DFT results

[LAK] LiO2Ti (space group R3m, rhombohedral) (remark: doubtful: it includes the strain energy of another functional's geometry): formation enthalpy = -2.79 eV atom⁻¹
[PBE] N4Ti3Zr (space group C2/m, monoclinic): unit-cell parameter a = 10.17 angstrom, length of lattice vector b = 3.071 angstrom, cell length c = 5.340 angstrom, crystallographic density Dx = 5.881 g cm⁻³, average nearest-neighbor distance = 2.116 angstrom, lattice angle β of the conventional cell = 99.96 °
[HSE06@PBE] N4Si3 (space group P63/m, hexagonal), p = 15 GPa, P63 before relaxation: theoretical Eg^dir = 6.258 eV; vs experiment: N4Si3 (γ, spinel, Fd-3m) at ambient pressure: band gap = 5.05 eV
[PBE] AsNb4P5Ta2 (space group Cm, monoclinic), uniaxial strain ∥ [001]: +0.5%: longest P–X distance (X = first-shell neighbor) = 2.572 angstrom, mean strain normal to the load axis = -0.185 %
[SevenNet-l3i5 (machine-learned potential)] B2NP (space group P3m1, trigonal) (remark: doubtful: it relaxed to a cell whose proportions differ from the given one's by over 8%): elastic tensor component C44 = 129.4 GPa
[PBE] AsGaP2Sb2 (space group Cm, monoclinic), in the In2GaP2As lattice: near-Fermi-level density of states (DOS, window half-width ≈ 0.4 eV) = 0.361 states/eV per atom
[AM05] Mg5O6Zn (space group C2/m, monoclinic), -1% isotropic strain within the (001) plane (remark: doubtful): reciprocal of the direction-averaged inverse hole effective mass = 1.496 mₑ
[r2SCAN] Ga2SSe, 2D sheet (remark: doubtful): conduction band minimum below the vacuum level = 3.74 eV
[PBE] TaTi (space group Pmmn, orthorhombic): unit-cell parameter a = 2.777 angstrom, length of lattice vector b = 4.766 angstrom, cell length c = 5.418 angstrom, crystallographic density Dx = 10.60 g cm⁻³, average nearest-neighbor distance = 2.777 angstrom
[PET-OMat-S (machine-learned potential)] AsClHg2 (space group R3m, rhombohedral): formation enthalpy = -0.23 eV atom⁻¹
[PBEsol] GaS6Ti2Tl (space group Pmm2, orthorhombic): volume per atom = 22.7 Å^3/atom
[LDA] rock salt CSi (space group Fm-3m, cubic) (remark: doubtful: it includes the strain energy of another functional's geometry): relative total energy (P3m1 phase taken as zero) = -142.3 meV per atom
[vdW-DF-C09] Se4SnTi (space group P-3m1, trigonal) (remark: doubtful): near-Fermi-level density of states (DOS, window half-width ≈ 0.2 eV) = 0.158 states/eV per atom
[r2SCAN] ThOs2 (space group Fd-3m): B0 = 223 GPa
[PBE] FeGe2Ni (space group Pmc21, orthorhombic), -1.5% isotropic strain within the (001) plane: net magnetic moment μ = 0.26 μB per atom
[PBEsol] CdCs2O6S2 (space group R-3m, rhombohedral), under an applied pressure of 6 GPa: volume change = -10.89 %
[rSCAN] LiMg2Tl (space group Fm-3m): near-Fermi-level density of states (DOS, window half-width ≈ 0.2 eV) = 0.223 states/eV per atom, mean carrier speed at the Fermi energy = 7.082 10⁵ m/s
[r2SCAN] LaRh6Sn4Y (space group P6/mmm, hexagonal) (remark: doubtful: it includes the strain energy of another functional's geometry): formation enthalpy = -0.69 eV atom⁻¹
[PBE] TiReS2Se2 (space group P3m1): largest local magnetic moment (spin contribution) = 0.442 μ_B
[PBE] MnPPt (space group P-62m, hexagonal): net magnetic moment μ = 1.05 μB per atom
[PBE] CdP4Zn (space group F222, orthorhombic): volume per atom = 20.9 Å^3/atom
[r2SCAN] AsGa2InSb2 (space group I-4m2, tetragonal): elastic tensor component C44 = 38.53 GPa, ν_VRH = 0.260, theoretical Vickers hardness (Hv, empirical model) = 4.744 GPa, polycrystalline longitudinal sound velocity = 4.182 km/s, transverse sound velocity vt of the polycrystalline aggregate = 2.381 km/s, θD^el = 257.7 K
[HSE06] GeSe2Sn, 2D sheet (remark: doubtful: the k-points may have missed a band edge, or a crossing of bands): theoretical Eg^dir = 1.487 eV
[r2SCAN] MgSi8Ti11 (space group P4/m, tetragonal): near-Fermi-level density of states (DOS, window half-width ≈ 0.4 eV) = 0.687 states/eV per atom
[PBE] Al2CaSi2 (space group P-3m1, trigonal), +3% isotropic strain within the (0001) plane: volume per atom = 22.1 Å^3/atom; vs experiment: unstrained Al2CaSi2 (P-3m1): volume = 21.11 Å³/atom (diffraction)
[optB88-vdW] bcc Au: near-Fermi-level density of states (DOS, window half-width ≈ 0.2 eV) = 0.279 states/eV per atom, mean carrier speed at the Fermi energy = 14.28 10⁵ m/s, energy relative to the face-centred cubic (fcc) structure = 19.77 meV per atom
[revPBE+D3(BJ)] CuPt-ordered GaInP2 (remark: without LO-TO splitting): highest-frequency Γ mode without LO–TO splitting = 364 cm-1; vs experiment: GaInP2 (alloy, F-43m): highest zone-centre phonon = 372 cm⁻¹ (infrared transmission)
[PET-OMat-S (machine-learned potential)] Ag5I2N (space group R-3m, rhombohedral): formation enthalpy = 0.32 eV atom⁻¹
[r2SCAN] cubic perovskite CsCaBr3 (space group Pm-3m): me* = 0.35 mₑ
[LDA] Si3Sn (space group Fmm2, orthorhombic), uniaxial strain ∥ [001]: +2%: elastic strain energy = 2.684 meV per atom, σ_uniaxial (tensile > 0) = 1.826 GPa
[MS2] ZrGeSi2O8 (space group C2/m), at 4 GPa: reciprocal of the direction-averaged inverse hole effective mass = 1.489 mₑ
[r2SCAN] As2Se3, 2D sheet, isotropic in-plane strain of +1.6% (remark: doubtful: it relaxed to a cell whose proportions differ from the given one's by over 8%): lowest optical phonon frequency at Γ (imaginary shown as negative) = 25.59 cm-1